Computed values

Calculations on cubic Ti6PtIn (Pm-3, #200) (1.5 GPa) with PET-OMat-S (machine-learned potential) yield an atomic volume of 17 A^3/atom.

Calculations on triclinic ScZr2NbC4 (P-1, #2) with MS1 (remark: doubtful: it includes the strain energy of another functional's geometry) yield an E_f of -0.8 eV per atom.

Calculations on orthorhombic BeCu2GeS4 (Ama2, #40) with r2SCAN+D3(BJ) (remark: doubtful: it includes the strain energy of another functional's geometry) yield an energy relative to the I-4 ordering of 33.01 meV/atom.

Calculations on orthorhombic Hf2TaVGe2 (Immm, #71) with DFT-PBEsol yield an atomic volume of 17 A^3/atom.

With DFT-HSE06, we obtain for trigonal LaLuGeN2O2 (P3m1, #156) an atomic volume of 17 A^3/atom.

Calculations on BaVCl6 (R-3) (spins 120° spiral) with DFT-PBEsol yield a calculated VBM–CBM gap of 0.0 eV.

Calculations on orthorhombic MnFe3PtNi (Pmm2, #25) (5 GPa) with DFT-r2SCAN yield a density of electronic states g(E) within roughly 0.2 eV on either side of the Fermi level of 0.440 states/eV per atom, a spin polarization P close to the Fermi level of -35.61 % and a largest on-site spin moment of 3.575 μ_B.

Calculations on Sr2TiBiSe6 (R-3) with AM05 (remark: doubtful: it includes the strain energy of another functional's geometry) yield an E_f of -1.2 eV per atom.

With SCAN, we obtain for rhombohedral MoCu (R-3m, #166) (remark: doubtful: it includes the strain energy of another functional's geometry) a relative energy vs. the Pmma polymorph of 128.7 meV/atom.

With DFT-HSE06, we obtain for orthorhombic Mg3TeSe2 (Immm, #71) ((010) in-plane biaxial strain of +2%) an electron effective mass m* of 0.26 mₑ.

Calculations on TiTaCo6 (Fm-3m) with PET-OMat-S (machine-learned potential) yield a lowest optical phonon frequency at Γ (imaginary shown as negative) of 102.2 1/cm.

With SCAN, we obtain for TlAlF6 (R-3) a calculated VBM–CBM gap of 3.9 eV.

Calculations on trigonal Ir2NiSi2 (P3m1, #156) with PET-OMat-S (machine-learned potential) yield a G_VRH of 25.88 GPa, an E_Hill of 74.09 GPa, a single-crystal elastic constant C11 of 186.6 GPa, a single-crystal elastic constant C12 of 162.7 GPa, a single-crystal elastic constant C13 of 178.9 GPa and a single-crystal elastic constant C33 of 268.4 GPa.

In the lab, C14H16Cu2N8S4 (P-1) at ambient pressure shows a volume of 11.05 Å³/atom (100 K, diffraction). With HSE06+D3(BJ), we obtain for C14H16Cu2N8S4 (P-1) (at 2 GPa) (remark: doubtful: the cell isn't fully relaxed) an atomic volume of 10 A^3/atom.

With DFT (LDA), we obtain for tetragonal BaYCrNiO5 (P4mm, #99) a density of electronic states g(E) within roughly 0.2 eV on either side of the Fermi level of 0.498 states/eV per atom, a spin polarization P close to the Fermi level of 68.82 % and a largest on-site spin moment of 1.944 μ_B.

With BEEF-vdW, we obtain for PbMg2Cl6 (P-31m) a threshold energy for strong absorption (10 per micrometer) of 4.431 eV, an optical reflectance for 589 nm light of 10.59 %, a n(589 nm) of 1.965, an extinction coefficient k at 589 nm of 0.000, a n(193 nm) of 1.192 and an extinction coefficient k at 193 nm of 0.522.